Formula & Space group & Case & experimental value & Theory & Remark & Atomic volume [Å^3/atom] \\
\hline
Mn$_4$GaAl & Cmmm & under biaxial strain of -2.4% in the (001) plane & - & r²SCAN & - & 11 \\
silver aluminate (AgAlO$_2$) & I-42d & - & AgAlO2 (P63/mmc): volume = 11.09 Å³/atom (diffraction) & SCAN+rVV10 & - & 13 \\
Ti$_6$Zn$_2$Al$_3$In & I4mm & - & - & HSE12s & - & 16 \\
SrPd2Sb & R-3m & - & - & HSE & - & 24 \\
RbNa$_2$As & R-3m & - & - & SevenNet-0 (machine-learned potential) & doubtful: it relaxed to a cell whose proportions differ from the given one's by over 8% & 33 \\
Ga$_5$N$_2$AsSb$_2$ & Cm & - & - & r²SCAN & - & 19 \\
Hf$_4$N$_2$AsTe & P-6m2 & - & - & HSEsol & - & 16 \\
Li2LaAlO4 & I-42m & - & - & HSEsol & - & 11 \\
Cd2HgSe3 & Cc & -0.75% biaxial strain in the (001) plane & - & GGA-PBEsol & - & 28 \\
La2Au & Fm-3m & - & - & r²SCAN+SOC & - & 33 \\
silicon monotelluride (SiTe) & Cmc2$_1$ & - & - & rev-vdW-DF2 & - & 28 \\
Cs2K2OI2 & I4/mmm & - & - & GGA-PBEsol & - & 39 \\
CdSiGeO$_5$ & C2/c & - & - & r²SCAN & - & 11 \\
Li2PbGeS4 & I-42m & -1.2% uniaxial strain along [001] & - & r²SCAN & - & 21 \\
bismuth tungstate (Bi$_2$WO$_6$) & Aea2 & under uniaxial strain of -2.25% in the [010] direction & unstrained Bi2WO6 (Pca21): volume = 13.55 Å³/atom (diffraction) & GGA-PBEsol & - & 14 \\
K$_2$CaMgAs$_2$ & P-4m2 & - & - & r²SCAN & - & 30 \\
TaAg$_2$In & P4mm & - & - & SCAN & - & 18 \\
AlBiO$_4$ & P3$_1$21 & - & - & vdW-DF2 & - & 17 \\
Ac4N2TeSeI2 & Cm & - & - & r²SCAN+D3(BJ) & - & 33 \\
Cu$_2$POF$_5$ & Imm2 & - & - & GGA-PBEsol & - & 14 \\
MgZnGe2As4 & I-4 & - & - & LAK & - & 25 \\
RbCsAg$_3$AuP$_2$ & Cm & - & - & GGA-PBEsol & - & 31 \\
Ag5Al & P4/mmm & -0.75% uniaxial strain along [100] & - & PET-OMAD-S (machine-learned potential) & - & 16 \\
platinum diantimonide (PtSb$_2$) & Fm-3m & - & PtSb2 (Pa-3): volume = 22.28 Å³/atom (diffraction) & BEEF-vdW & - & 25 \\